Simulation summary

SrFeCO2 [P4/mmm], spins alternating (100) planes
functional: HSE06
largest spin moment on one atom: 3.194 μB

FeO4S [Pnma, No. 62]
functional: PBEsol
largest spin moment on one atom: 3.594 μB
expt.: FeO4S (CrVO4 type, Cmcm): ordered moment 4.1 μB (for Fe)

F6FeHgNa [P321, No. 150]
functional: PBE+U
largest spin moment on one atom: 4.420 μB

FeMnO6Sr2 [P4/mmm, No. 123], under biaxial strain of +1.5% in the (001) plane
functional: LDA
largest spin moment on one atom: 2.724 μB

MgMnTe2 [Cm]
functional: PBEsol
largest spin moment on one atom: 4.132 μB

CrI2 [P21], -3% uniaxial strain along [100]
functional: LDA
largest spin moment on one atom: 3.593 μB
expt.: unstrained CrI2 (Cmc21): ordered moment 2.95 μB (for Cr, 8 K, time-of-flight neutron powder diffraction)

CrNaSe2 [R-3m, No. 166], under biaxial strain of +2% in the (0001) plane
functional: LDA
largest spin moment on one atom: 2.909 μB
energy relative to the unstrained cell: 5.693 meV/atom
mean in-plane stress, positive in tension: 2.348 GPa
expt.: unstrained CrNaSe2 (R-3m): ordered moment 2.36 μB (for Cr, powder neutron diffraction)

Eu3O4Sr [Pm-3m, No. 221], at the lattice parameters of BaEu3O4
functional: PBEsol+U
largest spin moment on one atom: 6.734 μB

BiFeO6Sc2 [Cm, No. 8], under biaxial strain of -2% in the (001) plane
functional: PBE+U
largest spin moment on one atom: 3.745 μB

B4K2MnO9 [C2, No. 5]
functional: PBE+U
largest spin moment on one atom: 3.170 μB

CsO4SiV [P6_3, No. 173]
functional: r2SCAN
largest spin moment on one atom: 1.810 μB

NbO6TiV [Cm, No. 8], under biaxial strain of +3% in the (001) plane
functional: HSE06
largest spin moment on one atom: 1.831 μB

rokühnite (Cl2FeH4O2)
functional: PBEsol
largest spin moment on one atom: 3.276 μB

CaMnSSe [Cm, No. 8], uniaxial strain ε = -0.8% along [100]
functional: PBE
largest spin moment on one atom: 4.647 μB

Co2Cr2Nb2O9 [Cc, No. 9]
functional: r2SCAN
largest spin moment on one atom: 3.590 μB

CaO3Ru [I4/mcm, No. 140]
functional: HSE06
largest spin moment on one atom: 1.460 μB